First-principles data

When cubic CuZr (space group Pm-3m) (-3% equibiaxial strain in (111)) is calculated with SevenNet-0 (machine-learned potential), the cell volume per atom is 17 Å3/atom. When NaBiO2 (space group C2/c) (+1.5% uniaxial strain along [001]) is calculated with MACE-MPA-0 (machine-learned potential), the cell volume per atom is 16 Å3/atom. Experiment gives unstrained NaBiO2 (C2/c) a volume of 15.60 Å³/atom (diffraction). When Sn3CGe2 (space group P3m1) is calculated with PW91, the cell volume per atom is 25 Å3/atom. We ran DFT (LDA) on aurivilliusite (Hg2OI) (uniaxial strain ε = +1.6% along [100]) and found that its cell volume per atom is 24 Å3/atom. When unstrained Hg2OI (C2/c) is measured, the volume is 25.21 Å³/atom (diffraction). We ran DFT-PBE on tetragonal SrCuNiAs2 (space group I-4m2) (+0.75% equibiaxial strain in (110)) and found that its cell volume per atom is 19 Å3/atom. When hexagonal ordered ScGa0.5Al0.5O3 (space group P-6m2) is calculated with SevenNet-l3i5 (machine-learned potential), the cell volume per atom is 11 Å3/atom. When antiperovskite Sc3AlC (space group Pm-3m) is calculated with DFT-PBEsol, the cell volume per atom is 18 Å3/atom. When monoclinic NaLiCoO2 (space group P21/c) is calculated with PBE+U, the cell volume per atom is 12 Å3/atom. When monoclinic PtPdSi2 (space group Cc) (+3% equibiaxial strain in (010)) is calculated with DFT-PBE, the cell volume per atom is 16 Å3/atom. We ran DFT-PBE on monoclinic Ga6Al2N7P (space group Cm) and found that its cell volume per atom is 12 Å3/atom. We ran PET-OMat-S (machine-learned potential) on moissanite-6H (silicon carbide) (+1% equibiaxial strain in (10-10)) and found that its cell volume per atom is 11 Å3/atom. Experimentally, unstrained SiC (6-layer polytype, P63mc) has a volume of 10.36 Å³/atom (diffraction). We ran DFT-PBEsol on orthorhombic ZrMo7Si8 (space group Pmmm) and found that its cell volume per atom is 14 Å3/atom. We ran DFT-PBE on tetragonal Ba3TaTi2O9 (space group P4/mmm) (uniaxial strain ε = -1% along [110]) and found that its cell volume per atom is 13 Å3/atom. When rhombohedral Si2CGe (space group R3m) is calculated with DFT-PBE, the cell volume per atom is 15 Å3/atom. We ran PET-OMAD-S (machine-learned potential) on hexagonal ordered Ta0.25Nb0.75N (space group P-6m2) (+0.75% equibiaxial strain in (0001)) and found that its cell volume per atom is 11 Å3/atom. We ran MACE-MPA-0+D3(BJ) (machine-learned potential) on Pb2ZrTiO6 (space group P4mm) and found that its cell volume per atom is 14 Å3/atom.